B3AsSe6 (space group R-3) | HSE | theoretical direct band gap: 3.31 eV
tetragonal AgPrSb2 (space group #129) | r²SCAN | density: 7.79 g/cm^3 | energy relative to the most stable decomposition products: -66 meV atom⁻¹ | density of states at the Fermi level: 0.17 per eV per atom
hexagonal ordered Ba0.5Sr0.5BeSi (space group #187) | r²SCAN | heat of formation: -0.3 eV/atom
monoclinic Ge3Li4Te6 (space group #5) | r²SCAN+rVV10 | magnetic moment per atom: 0.0 μB/atom
LiScSe2 (space group P3m1) | r²SCAN+rVV10 | magnetic moment per atom: 0.0 μB/atom
cubic CaH6IrRb (space group #216) | GGA-PBEsol | density: 4.78 g/cm^3
cubic AgMgPd2 (space group #225) | r²SCAN | heat of formation: -0.4 eV/atom
monoclinic CK2MoO6 (space group #5) | r²SCAN | magnetic moment per atom: 0.0 μB/atom
orthorhombic Bi2Tl (space group #65) | GGA-PBEsol | density: 11.26 g/cm^3 | density of states at the Fermi level: 0.48 per eV per atom
trigonal Ag2CaS2 (space group #164) | r²SCAN | r2SCAN-calculated ε_inf: 6.45
orthorhombic MnP (space group Pnma) | r²SCAN | mean atomic volume: 12 Å³ per atom; vs measured: volume = 12.34 Å³/atom (diffraction)
cubic SbSe3Tl3 (space group #198) | r²SCAN+rVV10 | magnetic moment per atom: 0.0 μB/atom